Calculated properties

Sc12MnCoTe4 in P-62m, #189, +2.25% biaxial (0001) strain at constant perpendicular cell length by PBEsol → density of states within about 0.4 eV of the Fermi level 1.048 states/eV per atom, energy relative to the unstrained cell 11.70 meV/atom, mean in-plane stress, positive in tension 3.829 GPa
Na3Cl2I in P-3m1, #164, +2.4% biaxial (0001) strain at constant perpendicular cell length by PET-MAD-S 1.6 (machine-learned potential) (remark: without LO-TO splitting) → top optical phonon 201 cm-1
Sc2GaN3 in Immm, #71, 10 GPa by PBE → static permittivity 54.7
Ba2TiSnO6 in P4/mmm, -0.5% biaxial strain in the (001) plane by rigid-ion Morse (force field) → energy relative to the unstrained cell 0.545 meV/atom, mean in-plane stress, positive in tension -1.307 GPa
Pb2ScNbO6 in Amm2, #38, in the unit cell of Pb2InNbO6 by MACE-MPA-0 (machine-learned potential) → shear modulus (Hill average) 31.08 GPa, Young's modulus (Hill average) 80.88 GPa
SnSSe, 2D slab, uniaxially strained by -2.4% along a shortest lattice vector by optB88-vdW → mean electron mass 0.36 m_e
Al3PAs2 in I-4m2, #119 by GFN1-xTB (tight binding) (remark: without LO-TO splitting) → top optical phonon 401 cm-1
HfW2TiSi4 in Pm by PET-OMat-S (machine-learned potential) → shear modulus (Hill average) 89.07 GPa, Young's modulus (Hill average) 229.6 GPa, Poisson's ratio (Hill average) 0.289, longitudinal speed of sound in a polycrystal 5.563 km/s, transverse speed of sound in a polycrystal 3.031 km/s, elastic Debye temperature 407.0 K
Ti3Co3SnSi2 in P-62m by r2SCAN → density of states within about 0.2 eV of the Fermi level 0.725 states/eV per atom
Pb2ZrTiO6 in Pmm2, #25, (010) plane strained biaxially by +0.5% by PBEsol → energy relative to the unstrained cell 0.289 meV/atom, mean in-plane stress, positive in tension 0.952 GPa
CdZnSnO4 in Pmma, #51, [001] axis strained uniaxially by -1.5% by PBEsol → volume 12.8 Å³/atom
MgCdSn2O6 in R3, #146 by PBEsol → lattice constant a 5.398 Å, lattice constant c 14.43 Å, density 6.434 g/cm³, mean distance to the nearest neighbour 2.071 Å
ScYO3 in R32, #155 by SevenNet-l3i5 (machine-learned potential) → lowest optical phonon at the zone centre (negative if imaginary) 155.3 cm⁻¹
Hf6CoBi2 in P-62m, #189, (0001) plane strained biaxially by -1.5% by PBE → volume 21.3 Å³/atom
Ga2TeSe in P3m1, at 4 GPa by LDA (remark: doubtful: the gap is so narrow that the bands may be crossed or inverted) → calculated band gap 0.14 eV; vs lab value: GaTe0.5Se0.5 (alloy, monoclinic, C2/m): band gap = 1.8 eV (nanostructure, photoluminescence)
L12 Ag3Au by AM05 → density of states within about 0.2 eV of the Fermi level 0.307 states/eV per atom, mean Fermi velocity 10.70 10⁵ m/s, shear modulus (Hill average) 36.44 GPa, Young's modulus (Hill average) 99.38 GPa, elastic constant C11 144.8 GPa, elastic constant C12 109.6 GPa